DFT results

With vdW-DF3-opt1, we obtain for a neutral titanium-on-tantalum antisite (site 2 of 3) in TiTa2C3 (Pmmm) (cell size N_atoms = 48) an average DOS within approximately ±0.4 eV of the Fermi level of 0.313 states/eV per atom. With r²SCAN, we obtain for the IrKCs2F6(110) surface (Fm-3m) (9.6 Å thick film) a VBM depth below vacuum of 4.15 eV. With PBEsol, we obtain for AlCu2Pt (I-4m2) a minimum optical phonon frequency ω_min at the Γ point (imaginary modes negative) of 111.7 cm⁻¹. With r²SCAN, we obtain for the (010) surface of HgZn4Te5 (Imm2) (10.9 Å film) a VBM depth below vacuum of 5.20 eV. Calculations on a neutral Sn-on-Sb antisite in La3SnSb2 (Immm) (30-atom cell) with r²SCAN yield an average DOS within approximately ±0.4 eV of the Fermi level of 0.631 states/eV per atom. Calculations on CoLa3 (Pnma) with AM05 yield a theoretical electronic band gap of 0.00 eV. Measurements on it find a band gap of 0 eV (a metal, no gap). With r²SCAN, we obtain for the InPt2U2(100) surface (P42/mnm) (14.8 Å thick film) an average DOS within approximately ±0.2 eV of the Fermi level of 1.052 states/eV per atom, a spin polarization near the Fermi level of 32.26 % and a maximum spin magnetic moment on a single atom of 2.533 μB. With MACE-MPA-0 (machine-learned potential), we obtain for SrCaGe (P4/nmm) (remark: without LO-TO splitting) a highest Γ-point phonon frequency of 206 cm⁻¹. With PBEsol, we obtain for wolframite-type magnesium molybdate a bulk modulus B_0 of 137 GPa. With r²SCAN, we obtain for the Y2Mg(001) surface (Cmcm) (8.1 Å thick film) a surface energy γ of 1.04 J/m^2. Calculations on an oxygen-on-carbon substitution in RhYBC (P4/nmm) (1 in every 8 substituted) with TM (remark: doubtful: it includes the strain energy of another functional's geometry) yield a substitutional energy of -5.57 eV. With PBEsol, we obtain for a nitrogen-on-oxygen substitution in Al2Zr3O (P4132) (1 in every 4 substituted) a substitutional energy of 1.85 eV. Calculations on RuBa3Sb2O6 (P-3m1) with PBEsol+DMFT yield a maximum dynamically screened moment of a d shell in the paramagnetic state of 0.017 μB, a maximum equal-time d-shell moment of 0.987 μB and a quasiparticle mass enhancement of 1.030. Calculations on SnHgLa4Mg2 (Pmmm) with HSE06 yield an average DOS within approximately ±0.4 eV of the Fermi level of 0.710 states/eV per atom, a Voigt–Reuss–Hill shear modulus of 24.32 GPa, an isotropic Young's modulus in the Voigt–Reuss–Hill (VRH) scheme of 61.53 GPa, a Poisson's ratio (Hill) of 0.265, a longitudinal sound velocity v_l (polycrystalline) of 3.493 km/s and a transverse wave speed c_T in a polycrystalline solid of 1.975 km/s. Calculations on MgSbSe2I (C2/m) with HSE06 yield a theoretical min. direct gap of 1.933 eV. Calculations on Ge3C (R-3m) with r2SCAN+D3(BJ)-ATM yield an average DOS within approximately ±0.2 eV of the Fermi level of 0.069 states/eV per atom. With r²SCAN, we obtain for the GaIn2P2As(100) surface (I-4m2) (6.1 Å thick film) a theoretical min. direct gap of 1.042 eV. With r2SCAN+D3(BJ), we obtain for a 2D sheet of AlPSe3 (R3) (1L) a mean distance to the closest neighbouring atom of 2.364 Å, a separation of the outermost nuclei along the surface normal of 3.163 Å and a lattice parameter a of 6.427 Å. With PBEsol, we obtain for the Ca2SrN2(11-20) surface (P-3m1) (11.8 Å thick film) a VBM depth below vacuum of 2.80 eV. Calculations on monoclinic zirconium(IV) oxide with HISS yield a theoretical min. direct gap of 6.167 eV. Experiment gives it a smallest direct gap of 5.3 eV (monoclinic, electron energy loss spectroscopy). With HSE06, we obtain for Be substituting for Ge in Cu2GeS3 (Imm2) (1 in 5) an average DOS within approximately ±0.4 eV of the Fermi level of 0.162 states/eV per atom. Calculations on a lead-on-germanium substitution in dinickel germanide (Ni2Ge) (P63/mmc) (1 in every 12 substituted) with vdW-DF2 yield an average DOS within approximately ±0.4 eV of the Fermi level of 0.566 states/eV per atom. Calculations on an iron-on-tantalum substitution in cubic Laves phase Cr2Ta (1 in every 8 substituted) with r²SCAN yield a lattice parameter a of 6.863 Å, an average distance from the dopant site to its 16 nearest neighbors of 2.849 Å and a per-atom volume change ΔV/V_0 of -1.322 %. With HSE06, we obtain for a platinum-on-palladium substitution (site 3 of 3) in Pd4Sr2Ge3Si (P-4m2) (1 in every 16 substituted) an average DOS within approximately ±0.4 eV of the Fermi level of 0.412 states/eV per atom. Calculations on the ordered La2Br2.5Cl0.5(010) surface (C2/m) (6.0 Å thick film) with TM (remark: doubtful: it includes the strain energy of another functional's geometry) yield a surface energy γ of 0.54 J/m^2. Calculations on CuTiHf5Te2 (Amm2) with PET-OMAD-S (machine-learned potential) yield a cell volume per atom of 19.8 Å3/atom. Calculations on a lithium-on-zirconium substitution in rock-salt zirconium(III) nitride (with 6.25% lithium) with r²SCAN yield a lattice parameter a of 4.571 Å, an average distance from the dopant site to its 6 nearest neighbors of 2.297 Å and a per-atom volume change ΔV/V_0 of -0.972 %. Calculations on the (11-20) surface of CsLaTe2 (R3m) (11.7 Å film) with HSE06 yield a theoretical min. direct gap of 2.188 eV. With HSE03+SOC, we obtain for the TlHg(110) surface (Pm-3m) (13.3 Å thick film) (remark: doubtful: it includes the strain energy of another functional's geometry) a surface energy γ of 0.22 J/m^2. With mBEEF, we obtain for the NiMn3(0001) surface (P63/mmc) (7.8 Å thick film) (remark: doubtful: it includes the strain energy of another functional's geometry) a surface energy γ of 2.86 J/m^2. With r²SCAN, we obtain for a neutral C vacancy (next to 2 Si) in SnSi7C2 (Cm) (30-atom cell) an average DOS within approximately ±0.4 eV of the Fermi level of 0.191 states/eV per atom. With HSE06, we obtain for the Al4GaCu7(001) surface (P-1) (6.3 Å thick film) (remark: doubtful) an average DOS within approximately ±0.2 eV of the Fermi level of 0.294 states/eV per atom.